Simulation summary

According to PET-OMat-S (machine-learned potential), CaScPd$_2$As$_2$ [No. 164] has a B$_0$ of 81 GPa. According to PBEsol, Au$_2$ZnIn$_3$ [No. 224] (in the Au$_2$Al$_3$Zn lattice) has a B$_0$ of 214 GPa. According to PBEsol, Ir$_7$Ni [No. 225] has a B$_0$ of 364 GPa. At the PET-OMat-S (machine-learned potential) level, MnRhCoGe [No. 216] shows a B$_0$ of 181 GPa. At the r²SCAN level, InAs [No. 205] shows a B$_0$ of 56 GPa. In experiments on InAs (F-43m), the bulk modulus is 58 GPa. According to r²SCAN, ZnIn$_2$PbAs$_4$ [No. 121] (remark: doubtful: differences from other cells or methods may come from unequal k-meshes, smearings or other settings) has a B$_0$ of 57 GPa. According to MACE-MPA-0 (machine-learned potential), TaCoCu$_4$ [No. 216] has a B$_0$ of 194 GPa. At the PET-OMat-S (machine-learned potential) level, Fe$_4$ZnGaN$_2$ [No. 187] (remark: doubtful: it relaxed to a cell whose proportions differ from the given one's by over 8%) shows a B$_0$ of 124 GPa. At the Stillinger-Weber (force field) level, Hg$_3$STe$_2$ [No. 156] shows a B$_0$ of 49 GPa. According to PBEsol, Ti$_4$FeCu$_3$ [No. 123] has a B$_0$ of 155 GPa. At the PET-MAD-S 1.6 (machine-learned potential) level, KSnBi [No. 186] shows a B$_0$ of 20 GPa. At the PBEsol level, Ti$_4$VGa$_3$ [No. 139] shows a B$_0$ of 138 GPa. At the PET-OMat-S (machine-learned potential) level, GaAlB$_2$As$_4$ [No. 1] shows a B$_0$ of 86 GPa. At the MEAM (force field) level, Co7Al [Fm-3m] shows a B$_0$ of 204 GPa. At the PBEsol level, TaNi3 [Pmmn] shows a B$_0$ of 247 GPa. At the PBEsol level, PuIn$_3$ [No. 221] (remark: not the ground state) shows a B$_0$ of 66 GPa. According to PET-MAD-S 1.6+D3(BJ) (machine-learned potential), IBrCl$_2$ [No. 2] has a B$_0$ of 10 GPa. At the r²SCAN level, Sr$_2$CoGe [No. 160] (remark: doubtful: differences from other cells or methods may come from unequal k-meshes, smearings or other settings) shows a B$_0$ of 28 GPa. At the PBEsol level, NaAlAsH [No. 186] shows a B$_0$ of 37 GPa. According to SevenNet-l3i5 (machine-learned potential), Ca$_4$SiGe$_3$ [No. 8] has a B$_0$ of 43 GPa. At the r²SCAN level, YNi4SnAl2 [R-3m] shows a B$_0$ of 95 GPa. At the PET-OMat-S (machine-learned potential) level, Rh6Zn3Al2Ga [Cmmm] shows a B$_0$ of 176 GPa. At the PET-OMat-S (machine-learned potential) level, AlGaS$_2$Se [No. 8] shows a B$_0$ of 26 GPa. According to PET-OMat-S (machine-learned potential), SnHgS$_2$ [No. 164] (remark: doubtful: it relaxed to a cell whose proportions differ from the given one's by over 8%) has a B$_0$ of 14 GPa.